First-principles data

When hcp Ru (space group P63/mmc) (+1.5% biaxial strain in the (0001) plane) is calculated with rev-vdW-DF2 (remark: without LO-TO splitting), the highest optical phonon frequency at Γ is 264 1/cm.

When orthorhombic indium gallium phosphide (In₃GaP₄) (space group Amm2, #38) (biaxial ε_∥ = -0.75%, (001) plane) is calculated with GGA-PBEsol, the electron band mass is 0.06 m₀.

We ran DFT-LDA on orthorhombic BaTiO₃ and found that its mean atomic volume is 12.3 A^3/atom. Experiment gives BaTiO3 (Amm2) a volume of 12.85 Å³/atom (diffraction).

When hexagonal Zr₃Si₃N₈ (space group P-6, #174) is calculated with r²SCAN, the electron band mass is 0.47 m₀.

When rhombohedral magnesium cadmium tin oxide (MgCdSn₂O₆) (space group R3, #146) (under 10 GPa) is calculated with GGA-PBEsol, the mean atomic volume is 11.4 A^3/atom.

We ran SevenNet-l3i5 (machine-learned potential) on orthorhombic IrCo₃ intermetallic (space group Cmmm, #65) (biaxial ε_∥ = -3%, (001) plane) and found that its energy relative to the unstrained structure is 32.83 meV/atom and its mean in-plane normal stress in the tension-positive convention is -15.10 GPa.

When Al8P7Sb (space group Cm) is calculated with GFN1-xTB (tight binding), the compression modulus is 70 GPa.

We ran PBE+D3(BJ) on BiTe (space group P-3m1) and found that its ΔE_f is -0.20 eV per atom. Measurements on BiTe (P-3m1) find a formation enthalpy of -34 kJ/mol (298 K, EMF of concentration cells).

When tetragonal barium nickel tin telluride (BaNiSnTe₄) (space group I-4, #82) is calculated with GGA-PBE, the mean atomic volume is 32.0 A^3/atom.

When B2NAs (space group P-4m2) (-1% uniaxial strain along [001]) is calculated with SCAN (remark: doubtful: the gap is so narrow that the bands may be crossed or inverted), the calculated min. direct gap is 0.068 eV.

We ran r²SCAN on orthorhombic SiO₂ (space group Ima2, #46) (biaxial ε_∥ = +2%, (001) plane) (remark: doubtful) and found that its directionally averaged hole effective mass (harmonic mean) is 3.085 m₀.

We ran PBE+D3(BJ) on monoclinic WMoC₂O₂ (space group Cm, #8) (+1% axial strain in the [010] direction) and found that its electronic DOS in a window of about ±0.2 eV centered on the Fermi energy is 0.308 states/eV per atom, its energy relative to the unstrained structure is 1.288 meV/atom and its uniaxial stress σ (positive in tension) is 4.179 GPa.

When orthorhombic cobalt nickel boride (CoNiB) (space group Ima2, #46) is calculated with PET-OMat-S (machine-learned potential), the lowest Γ-point phonon frequency excluding acoustic modes (imaginary reported as negative) is 149.5 1/cm.

We ran PET-OMat-S (machine-learned potential) on hexagonal Ti₃Co₃Ge₂Si (space group P-6, #174) (biaxial ε_∥ = -1.5%, (10-10) plane) and found that its mean atomic volume is 13.3 A^3/atom.

We ran MACE-MPA-0 (machine-learned potential) on monoclinic Y₂Sc₂AlInP₆ (space group P2/m, #10) and found that its lowest Γ-point phonon frequency excluding acoustic modes (imaginary reported as negative) is 64.52 1/cm.

When hexagonal InGaSSe (space group P-6m2, #187) (biaxial ε_∥ = -1.5%, (0001) plane) is calculated with r²SCAN+D4, the energy relative to the unstrained structure is 4.038 meV/atom and the mean in-plane normal stress in the tension-positive convention is -1.731 GPa.